DFT results

[HSE06+D3] cubic GdAs (Fm-3m): calculated E_gap = 0.0 eV
[DD-RSH-CAM] cubic SnCs2I6 (Fm-3m), on the r2SCAN+rVV10 structure: calculated lowest direct bandgap = 1.52 eV
[revPBE+D3] rhombohedral Sn2Co3S2 (R-3m): spin magnetic moment μS on the cobalt atom = 0.35 μ_B; vs experimental value: ordered moment = 0.3 μB (rhombohedral shandite, for Co, earlier transport measurements as cited)
[r2SCAN+rVV10] Pd2MnSn (Fm-3m): length of lattice vector a = 6.362 Å; vs experimental value: a = 6.383 Å (L2_1)
[r2SCAN+D4] orthorhombic SbSeI (Pnma): E_f = -0.4 eV/atom; vs experimental value: formation enthalpy = -22.3 kcal/mol (vapour pressure measurement)
[r²SCAN] chalcopyrite ZnGeP2, on the r2SCAN+D4 structure: electronic contribution to the dielectric constant = 10.5; vs experimental value: electronic permittivity = 10.07 (chalcopyrite)
[BLYP] monoclinic SmK3As2S8 (C2/c): length of lattice vector a = 10.793 Å, b lattice parameter = 20.218 Å, c = 9.347 Å, lattice angle β = 118.25 deg
[vdW-DF-cx] antiferroelectric orthorhombic HfPbO3: elastic tensor component C33 = 265 GPa, elastic tensor component C44 = 72.9 GPa, elastic tensor component C66 = 85.9 GPa
[MS2] C14 Fe2Sc (P63/mmc): length of lattice vector a = 4.904 Å, c = 7.975 Å; vs experimental value: a = 4.954, c = 8.104 Å (powder, energy-dispersive XRD at zero pressure)
[r2SCAN+D4] cubic perovskite SnCsCl3: volume = 34 Å³/atom; vs experimental value: volume = 33.35 Å³/atom (diffraction)
[r2SCAN0] wurtzite CdSe (P63mc), on the r2SCAN+rVV10 structure: calculated E_gap = 2.5 eV; vs experimental value: band gap = 1.74 eV (300 K)
[GGA-PBE] sphalerite-type CuF: volume = 15 Å³/atom